First-principles data

Ga2 Li1 Pd1 in Fm$\bar{3}$m
functional: r2SCAN meta-GGA
volume: 14.2 Å³/atom
experimental value: volume = 13.87 Å³/atom (diffraction)